Simulation summary

Crystal & Space group & System & Theory & Remark & Result & experiment \\
\hline
Cu2ScTiS4 & P3m1 & - & r²SCAN & - & volume 17.5 Å3/atom & - \\
LaCr2B3 & P-3m1 & - & r²SCAN & - & volumetric mass density 5.37 g/cm3; crystal binding energy relative to isolated atoms 5.25 eV per atom & - \\
Cr3Ni3Pd & Imm2 & without spin polarization & r²SCAN & - & volume 11.4 Å3/atom & - \\
La2FeNiSi2 & P4/nmm & - & r²SCAN & - & volume 20.4 Å3/atom & - \\
PdGeSb2S6 & P-1 & - & r²SCAN+rVV10 & - & computed min. direct gap 1.37 eV & - \\
Mn2VO4 & Cm & - & r²SCAN+U & - & magnetization M 0.00 μ_B/atom & - \\
MnCrOF2 & Ibca & - & r²SCAN+U & - & magnetization M 0.00 μ_B/atom & - \\
Mn2AlGe2 & P4/nmm & - & r²SCAN & the magnetic order is undecided & maximum magnetic moment on an individual atom 3.75 μB; magnetization 0.10 T; unsigned degree of spin polarisation at EF 1 %; FM stabilisation energy against the most favourable competing order -50 meV per magnetic atom & - \\
Ge2Se5 & C2 & - & r²SCAN+rVV10 & - & volume 26.9 Å3/atom & - \\
Co2MnAl & P4/mmm & - & r²SCAN & - & formation energy per atom -0.32 eV per atom & Co2MnAl (alloy, Pm-3m): formation enthalpy -110.4 kJ/mol (298 K, high-temperature direct synthesis calorimetry) \\
CrVOI2 & P42/mmc & - & r²SCAN & - & computed band gap Eg 0.00 eV & - \\
(10-11) BeCrN2 surface & R3m & without spin polarization & r²SCAN & may be polar & surface energy γ 2.48 J m-2 & - \\
Ru2O5 & Pbcm & - & r²SCAN & - & maximum magnetic moment on an individual atom 0.99 μB; magnetization 0.00 T; unsigned degree of spin polarisation at EF 0.00 %; FM stabilisation energy against the most favourable competing order -110 meV per magnetic atom & - \\
(113) LuTaRu4Sn2 surface & P4/mmm & - & r²SCAN & - & electron work function 3.94 eV & - \\
Cu2RuTe3 & Pm & - & the learned potential PET-MAD, at its own relaxed structure and not DFT's & - & MLIP-relaxed volume 21.22 Å3/atom; formation energy from a machine learning potential at its own optimized geometries -0.177 eV per atom; MLIP energy above competing phases (MLIP-relaxed structures) 56 meV atom⁻¹ & - \\
BaSb2 & P21/m & - & r²SCAN+rVV10 & - & volumetric mass density 5.96 g/cm3; energy relative to competing phases -8 meV atom⁻¹; crystal binding energy relative to isolated atoms 3.49 eV per atom; density of states at the Fermi level 0.08 per eV per atom & - \\
GaSb3O6 & P21 & - & r²SCAN+rVV10 & - & volume 15.9 Å3/atom & - \\
LiMg3Co4Mn8S16 & P-4m2 & - & r²SCAN & - & magnetization M 0.84 μ_B/atom & - \\
Zn3Sn3P4 & I-4m2 & - & r²SCAN+rVV10 & - & volumetric mass density 4.82 g/cm3; energy relative to competing phases 66 meV atom⁻¹; crystal binding energy relative to isolated atoms 3.12 eV per atom; density of states at the Fermi level 0.14 per eV per atom & - \\
MnCoRu6 & Pmm2 & - & r²SCAN & - & compression modulus 251 GPa & - \\
YAuF6 & C2 & - & r²SCAN & - & magnetization M 0.00 μ_B/atom & - \\
NiAuSn2Bi4 & P3m1 & no spin & r²SCAN+rVV10 & - & volume 27.3 Å3/atom & - \\
CuAl3Te5 & P1 & - & a learned potential, on a structure that the potential relaxed and DFT didn't & - & volume of the MLFF-optimized structure without DFT optimization 28.94 Å3/atom; E_f (MLIP energy and geometry, not DFT-relaxed) -0.527 eV per atom; energy relative to competing phases from a machine-learning potential, on a geometry optimized with the potential but not with DFT 2 meV atom⁻¹ & - \\
MnAl2VSe5 & Cm & - & HSE06 & - & computed min. direct gap 1.89 eV & - \\
Ruddlesden–Popper Sr3Fe2O5F2 & - & - & HSE06 & - & volume 13.5 Å3/atom & - \\
Zn2Ga2O5 & Pmc21 & - & r²SCAN & - & magnetization M 0.00 μ_B/atom & - \\
Cu2Ni2O5 & P-1 & - & r²SCAN+U & - & computed band gap Eg 0.44 eV & - \\
MnFeZr2O5N & P31m & - & r²SCAN+U, by a search for non-collinear orders & - & M_tot (noncollinear) 0.00 μB per formula unit & - \\
ZrRh2Pt & P4/mmm & - & r²SCAN & - & energy release (−ΔE) on reactive uptake of N2 1.93 eV per molecule; first-step gravimetric N2 capacity 0.9 % & - \\
FeTaO4 & P2/c & - & r²SCAN+U+rVV10 & - & maximum magnetic moment on an individual atom 4.01 μB; magnetization 0.00 T; FM stabilisation energy against the most favourable competing order -17 meV per magnetic atom & FeTaO4 (P42/mnm): ordered moment 2.96 μB (for Fe, 77 K) \\
MgSb2SiTe6 & Pm & without spin polarization & r²SCAN+rVV10 & - & formation energy per atom -0.24 eV per atom & - \\
CaAl5P3 & Pm & - & r²SCAN & - & volumetric mass density 2.49 g/cm3; energy relative to competing phases 166 meV atom⁻¹; crystal binding energy relative to isolated atoms 3.86 eV per atom; density of states at the Fermi level 0.15 per eV per atom & - \\